With PET-OMat-S+D3(BJ) (machine-learned potential), we obtain for ordered Hg0.5Zn0.5Te (space group R3m) (+2% biaxial strain in the (11-20) plane) a volume of 32.3 Å³ per atom. Calculations on KScNb2O6 (space group P4/mmm) with MACE-MPA-0 (machine-learned potential) yield an elastic constant C11 of 327.7 GPa, an elastic constant C12 of 106.6 GPa, an elastic constant C13 of 94.64 GPa, an elastic constant C33 of 375.8 GPa and an elastic constant C44 of -164.3 GPa. Calculations on MgVO2S (space group P4/mmm) with GGA-PBE yield a calculated band gap of 0.00 eV. Calculations on CoNiGe2 (space group Pmn2_1) with r²SCAN yield a longest distance from Co to its first shell of neighbours of 2.890 Å. With GGA-PBE, we obtain for B3N2P (space group Cm) (+2.4% uniaxial strain along [010]) a mean electron effective mass of 0.50 electron masses. With r²SCAN, we obtain for cubic perovskite LaTiO3 a density of states within about 0.2 eV of the Fermi level of 0.412 states/eV per atom. Calculations on FeGe2 (space group Fmmm) (at 10 GPa) with GGA-PBE yield a density of states within about 0.4 eV of the Fermi level of 0.446 states/eV per atom and a largest spin moment on one atom of 1.179 μB. Experimentally, FeGe2 (I4/mcm) at ambient pressure has an ordered moment of 1.2 μB (for Fe). Calculations on YIn2N3 (space group P-3m1) with PET-MAD-S 1.6+D3(BJ) (machine-learned potential) yield a formation energy of -0.72 eV per atom. Calculations on ordered InP0.5As0.5 (space group P-4m2) (-1.5% biaxial strain in the (001) plane) with GGA-PBE yield an energy relative to the unstrained cell of 3.320 meV/atom and a mean in-plane stress, positive in tension of -1.207 GPa. Calculations on Al4P2BiSb (space group Pmm2) (-2.4% uniaxial strain along [010]) with GGA-PBEsol yield an energy relative to the unstrained cell of 4.408 meV/atom and a uniaxial stress, positive in tension of -2.232 GPa. Calculations on tetragonal PbTiO3 (space group P4mm) (-3.6% biaxial strain in the (001) plane, other dimensions held) with GGA-PBE (remark: doubtful: it relaxed to a cell whose proportions differ from the given one's by over 8%) yield an energy relative to the unstrained cell of 32.41 meV/atom and a mean in-plane stress, positive in tension of -11.18 GPa. With GGA-PBE, we obtain for CsNbO3 (space group R3m) a lowest optical phonon at the zone centre (negative if imaginary) of 137.9 cm⁻¹.